First-principles data

Be2ZnCdSe4 (space group Pm, #6) was studied in DFT-PBEsol, where its atomic volume equals 21 Å³ per atom.
Ni2Ga (space group I4/mcm, #140) (P = 8 GPa) was studied in DFT (LDA), where its atomic volume equals 11 Å³ per atom.
AlSiP (space group Cm, #8) was studied in PET-OMAD-S (machine-learned potential), where its atomic volume equals 20 Å³ per atom.
Sc2Si3 (space group Imm2, #44) was studied in DFT (LDA), where its atomic volume equals 17 Å³ per atom.
GaAlN2 (space group R-3m, #166) (P = 6 GPa) was studied in DFT-PBEsol, where its atomic volume equals 9 Å³ per atom.
PtIr2Cu3 (space group P-6m2, #187) (biaxially strained by +1.5% in the (0001) plane) was studied in DFT-r2SCAN, where its atomic volume equals 14 Å³ per atom.
RbCaAuS2 (space group Cmme, #67) was studied in vdW-DF-C09 (remark: doubtful: it relaxed to a cell whose proportions differ from the given one's by over 8%), where its atomic volume equals 28 Å³ per atom.
Within r²SCAN+SOC, ScTa3 (space group P6_3/mmc, #194) is found to have an atomic volume of 20 Å³ per atom.
SrSnO3 (space group R-3c, #167) was studied in vdW-DF3-opt1, where its atomic volume equals 13 Å³ per atom. Experiment gives SrSnO3 (Pnma) a volume of 13.13 Å³/atom (diffraction).
Within DFT-HSE06, SrAgCuZn (space group R3m) is found to have an atomic volume of 23 Å³ per atom.
Cs2PtH2 (space group I4/mmm, #139) was studied in DFT-r2SCAN, where its atomic volume equals 26 Å³ per atom.
BaAlGaSiSe6 (space group P1, #1) was studied in DFT-PBEsol, where its atomic volume equals 26 Å³ per atom.